Computed values

Crystal & Symmetry & System & experiment & Theory & Volume [Å³ per atom] \\
\hline
SrAu$_5$ & #191 & - & volume = 21.10 Å³/atom (diffraction) & DFT (PBEsol) & 20.7 \\
Hg$_2$SnPbAs$_4$ & #121 & - & - & AM05 & 29.3 \\
Sc$_2$InAlN$_4$ & #160 & - & - & DFT (PBEsol) & 10.8 \\
Al$_2$AsSb & #156 & at p = 2 GPa & - & DFT (r2SCAN) & 25.3 \\
Au$_3$Cd$_2$ & #139 & - & - & DFT (r2SCAN) & 18.5 \\
Cs2TeCl4I2 & I4/mmm & - & - & DFT (r2SCAN) & 37.8 \\
Ca$_6$MgCd$_3$Ga$_2$ & #107 & - & - & DFT (r2SCAN) & 27.0 \\
InGa$_3$AsBi$_3$ & #38 & +1% biaxial strain parallel to (001) & - & DFT (r2SCAN) & 31.4 \\
IrSn2 & Fm-3m & - & volume = 21.22 Å³/atom (diffraction) & hybrid DFT (HSE06) & 21.3 \\
SrAg$_2$GeS$_3$Se & #1 & - & - & DFT (PBEsol) & 22.5 \\
BaAu$_2$HfSe$_3$S & #1 & - & - & DFT (r2SCAN) & 28.6 \\
Ca$_2$PtPd & #123 & - & - & DFT (LDA) & 19.5 \\